Within DFT (PBE), TmVSi2 in I41/amd is found to have a lattice constant a of 3.896 Å and a lattice constant c of 36.03 Å. Within DFT (r2SCAN), ZrSi₂N₄ in Pm (uniaxial [010] strain of -3.6%, laterally clamped) is found to have a theoretical band gap of 2.2 eV. As measured, unstrained HgTe (F-43m) has a volume of 33.85 Å³/atom (diffraction). Within DFT (PBE), cinnabar-type HgTe ((0001)-plane biaxial strain: +2%) is found to have a volume of 35 Å³/atom. Within DFT (PBEsol), AlAg₂Pt₂As in P4mm (+1% biaxial strain parallel to (100), zero out-of-plane strain) is found to have a mean distance to the nearest neighbour of 2.565 Å, a shortest distance from Pt to its first shell of neighbours of 2.536 Å and a longest distance from Pt to its first shell of neighbours of 3.073 Å. elpasolite YLiCs₂Cl₆ (uniaxially strained by +1% along [110]) was studied in DFT (r2SCAN) (remark: doubtful), where its hole mass (harmonic mean over directions) equals 1.625 m_e. Within DFT (r2SCAN), Ti₂PbSrO₆ in P4/mmm ((001)-plane biaxial strain: +1.2%) is found to have an energy relative to the unstrained cell of 3.860 meV/atom and a mean in-plane stress, positive in tension of 4.174 GPa. Within DFT (PBEsol), ordered AlP₀.₂₅Sb₀.₇₅ in Pmm2 ((001)-plane biaxial strain: +2%) is found to have a volume of 27 Å³/atom. PtCuAl in P3m1 was studied in PET-OMat-S (machine-learned potential), where its shear modulus (Hill average) equals 48.47 GPa, its Young's modulus (Hill average) equals 130.7 GPa, its elastic constant C11 equals 192.8 GPa, its elastic constant C12 equals 110.0 GPa, its elastic constant C13 equals 108.8 GPa and its elastic constant C33 equals 265.1 GPa. W₃NbC₂N₂ in Pmm2 was studied in DFT (r2SCAN), where its theoretical band gap equals 0.0 eV. Within DFT (PBE), PdNiSi2 in Pmc21 is found to have a volume of 14 Å³/atom. ZrTiSi2 in Pmn21 (+1% biaxial strain in the (010) plane) was studied in DFT (PBE), where its lattice constant a equals 3.767 Å, its lattice constant b equals 6.712 Å, its lattice constant c equals 5.236 Å, its density equals 4.899 g/cm³, its mean distance to the nearest neighbour equals 2.561 Å and its shortest distance from Zr to its first shell of neighbours equals 2.725 Å. Within PET-OMAD-S (machine-learned potential), Ba2TiZrO6 in P4/mmm (+2% uniaxial strain along [100], other dimensions held) is found to have an energy relative to the unstrained cell of 4.840 meV/atom and a uniaxial stress, positive in tension of 5.604 GPa. ZrCu₂P₂ in P3̄m1 was studied in DFT (PBEsol), where its density of states within about 0.2 eV of the Fermi level equals 0.144 states/eV per atom. Co₂K₂Cs₄O₅ in C2/m was studied in PBE+U, where its volume equals 24 Å³/atom. Within r2SCAN0, AlScLuYO₆ in R3 is found to have a theoretical smallest direct gap of 7.476 eV. Within DFT (r2SCAN), SnPbBa₂O₆ in P4/mmm (uniaxial [110] strain of +1%, laterally clamped) is found to have a mean distance to the nearest neighbour of 2.260 Å, a shortest distance from Sn to its first shell of neighbours of 2.056 Å and a longest distance from Sn to its first shell of neighbours of 2.107 Å.